{"formula": "Mg4BaO5", "sg": "C2/m", "xc": "PET-OMAD-S (machine-learned potential)", "isotropic shear modulus μ (Hill approximation) [GPa]": 71.11, "Hill Young's modulus E_H [GPa]": 171.7, "Poisson's ratio (Hill)": 0.207, "longitudinal sound speed in the polycrystalline material [km/s]": 6.709, "transverse acoustic velocity v_T in polycrystalline form [km/s]": 4.078, "θ_D from the mean sound velocity [K]": 582.4}
{"formula": "pyrite-type SiN2", "case": "uniaxially strained by +1.5% along [110]", "xc": "DFT (PBEsol)", "theoretical direct gap E_g,dir [eV]": 5.473}
{"formula": "TlKTeSe4", "sg": "Cm", "xc": "r2SCAN+SOC", "electron band mass [m₀]": 0.29}
{"formula": "HgAs2", "sg": "Fmmm", "xc": "DFT (PBEsol)", "formation energy from the elements [eV per atom]": 0.27}
{"formula": "SnZr2N", "sg": "R-3m", "xc": "PET-MAD-S 1.6 (machine-learned potential)", "cell volume per atom [Å3/atom]": 17.4}
{"formula": "CuAlTi2", "sg": "P4/mmm", "xc": "EAM (force field)", "remark": "doubtful: it relaxed to a cell whose proportions differ from the given one's by over 8%", "K_0 [GPa]": 103}
{"formula": "Pt2Mo", "sg": "Immm", "case": "-1.6% equibiaxial strain in (100)", "xc": "r2SCAN meta-GGA", "maximum distance from Mo to its first-shell neighbors [angstrom]": 2.798, "ε_⊥ (normal to the (100) plane) [%]": 1.390}
{"formula": "Sn3Ge4C", "sg": "P3m1", "case": "uniaxially strained by +1% along [0001]", "xc": "DFT (PBEsol)", "cell volume per atom [Å3/atom]": 23.9}
{"formula": "zincblende silicon carbide", "case": "under +1.5% shear between [110] and [001]", "xc": "DFT-LDA", "strain energy per atom [meV atom⁻¹]": 1.813, "stress in shear [GPa]": 3.774}
{"formula": "Li2SiS3", "sg": "Imm2", "xc": "DFT (PBEsol)", "static relative permittivity": 7.0}
{"formula": "chromium nitride (CrN)", "sg": "I4/mmm", "xc": "vdW-DF-cx", "average DOS within approximately ±0.4 eV of the Fermi level [states/eV per atom]": 0.794, "maximum atom-resolved spin moment [μ_B]": 2.179, "lab value": "CrN (orthorhombic antiferromagnetic, Pnma): ordered moment = 2.36 μB (for Cr, neutron diffraction)"}
{"formula": "LaPdGe2Si", "sg": "I4mm", "case": "+1% biaxial strain in the (100) plane", "xc": "HSE06 hybrid DFT", "lowest zone-centre optic mode frequency (negative when imaginary) [1/cm]": 92.34}
{"formula": "MgCN2", "sg": "R-3m", "case": "-2% uniaxial strain along [11-20]", "xc": "DFT (PBEsol)", "remark": "doubtful", "c-axis lattice thermal conductivity at 300 K [W m-1 K-1]": 28.00}
{"formula": "Ta2Si3C5", "sg": "P3m1", "case": "-2.25% uniaxial strain along [0001], other dimensions held", "xc": "r2SCAN meta-GGA", "average DOS within approximately ±0.2 eV of the Fermi level [states/eV per atom]": 0.264, "strain energy per atom [meV atom⁻¹]": 7.675, "uniaxial stress (tension positive) [GPa]": -9.419}
{"formula": "CsRb3Cu2O4", "sg": "Amm2", "xc": "r2SCAN meta-GGA", "formation energy from the elements [eV per atom]": -1.11}
{"formula": "VZrN2", "sg": "Pmma", "case": "in the ZrTiN2 lattice", "xc": "HISS", "maximum atom-resolved spin moment [μ_B]": 1.359}